DFT results

* NbS (niobium(II) sulfide) [No. 156], substitutional Sn impurity at the Nb site, 1 in every 18 substituted: DFT-r2SCAN substitution energy E<sub>sub</sub> 3.7 eV
* GaAl3Sb4 [Pm], neutral Ga vacancy, 32-atom cell, from the pure elements: BLYP (remark: doubtful: it includes the strain energy of another functional's geometry) formation energy E<sub>f</sub> 1.9 eV
* MnSeF [No. 156], 2D slab, thickness of 4 layers: LDA+U (remark: doubtful) WF 6.0 eV
* Ca2La2Ag8Si7Ge [I4/mmm], close pair: DFT-HSE06 (remark: doubtful: it includes the strain energy of another functional's geometry) energy of the pair relative to the two isolated defects -0.023 eV
* TaW<sub>7</sub> [No. 115]: PET-MAD-S 1.6 (machine-learned potential) Voigt–Reuss–Hill shear modulus 120.3 GPa, Young's modulus (Voigt–Reuss–Hill average) 307.7 GPa, largest normal-mode wavenumber at the simulation cell's Brillouin-zone center 248.7 cm^-1, mixing enthalpy (reference states: Ta and W, both in space group Pm-3n) -23.75 meV atom⁻¹, Poisson's ratio from the Hill-averaged bulk and shear moduli 0.279, aggregate compressional wave velocity V<sub>P</sub> 4.598 km s⁻¹
* MnSn<sub>4</sub>Te<sub>5</sub> (110) [No. 79], 20.7 Å thick film: PBEsol+DMFT (remark: not the ground state) max. long-lived d moment (PM state) 4.818 μ_B, largest instantaneous d-shell moment m<sub>inst</sub> 4.838 μ_B
* zincblende barium sulphide: BEEF-vdW volume per atom 44 Å³/atom [experiment: BaS (Fm-3m): volume = 32.58 Å³/atom (diffraction)]
* ordered Mg<sub>0.5</sub>Hg<sub>0.5</sub>Se<sub>0.5</sub>Te<sub>0.5</sub> [No. 25], neutral Te-on-Se antisite, 32-atom supercell, referenced to the pure elements: DFT-HSE06 (remark: doubtful: it includes the strain energy of another functional's geometry) formation energy E<sub>f</sub> 0.4 eV
* SrTeO<sub>4</sub> (strontium tellurate) [No. 13], (010) surface, 18.1 Å thick film: TASK E<sub>vac</sub> − E<sub>CBM</sub> 2.2 eV
* MgB2S4 [I4/m]: DFT-HSE06 computed maximum gap around the Fermi energy 3.165 eV, computed E<sub>gap</sub> (HOMO-LUMO) 3.165 eV
* MnFeHfSi<sub>2</sub> (100) [No. 119], 7.4 Å thick film: DFT (LDA) WF 4.8 eV
* SrLaGa2 [P-1], Ge substituting for Ga (8-fold site), 1 in 16: HISS density of states N(E) averaged over approximately E<sub>F</sub> ± 0.4 eV 0.483 states/eV per atom